Simulation summary

Ni2SeS (space group P-6m2) by LDA => volume 13.4 Å³ per atom
ScNi (space group Pm-3m), (001) plane strained biaxially by +3%, remaining dimensions unchanged by MS2 => mean Fermi velocity 5.971 10⁵ m/s
Cd2Mn2SeTe3 (space group P3m1) by PBE => lattice constant a 4.156 Å, lattice constant c 13.67 Å, density 6.465 g/cm³, mean distance to the nearest neighbour 2.892 Å, shortest distance from Mn to its first shell of neighbours 2.783 Å, longest distance from Mn to its first shell of neighbours 3.515 Å
ReSTe (space group P-6m2) by rev-vdW-DF2 => volume 21.1 Å³ per atom; vs experimental value: ReSTe (F-43m): volume = 21.19 Å³/atom (diffraction)
HfWMo2N4 (space group C2/m), +3% biaxial strain in the (001) plane, other dimensions held by PBE => density of states within about 0.2 eV of the Fermi level 0.392 states/eV per atom, energy relative to the unstrained cell 44.25 meV/atom, mean in-plane stress, positive in tension 21.00 GPa
HgVLu (space group Fmm2), (010) plane strained biaxially by -3%, remaining dimensions unchanged by PBEsol => largest spin moment on one atom 2.421 μB, mean in-plane stress, positive in tension -7.880 GPa
Cu2LiNaSe2 (space group P4mm) by PBEsol => lattice constant a 3.914 Å, lattice constant c 6.778 Å, density 5.038 g/cm³, mean distance to the nearest neighbour 2.605 Å
Mo2WS6 (space group Cm), ε_[010] = -0.75%, uniaxial by PBE+D3(BJ) => longest distance from Mo to its first shell of neighbours 2.410 Å, mean transverse strain 0.160 %
potassium lutetium sulfide (space group R-3m), at 1 GPa by LDA => volume 22.6 Å³ per atom; vs experimental value: KLuS2 (R-3m) at ambient pressure: volume = 24.61 Å³/atom (301 K, diffraction)
SnCd3Sc2O8 (space group Cm) by SevenNet-0+D3(BJ) (machine-learned potential) => volume 14.1 Å³ per atom
hexagonal lithium antimonide, at 4.5 GPa by PBEsol => volume 17.1 Å³ per atom; vs experimental value: Li3Sb (P63/mmc) at ambient pressure: volume = 19.88 Å³/atom (diffraction)
AuInS3 (space group C2/c), ε_biax = +1.2% in the (100) plane by PBE => calculated band gap 0.53 eV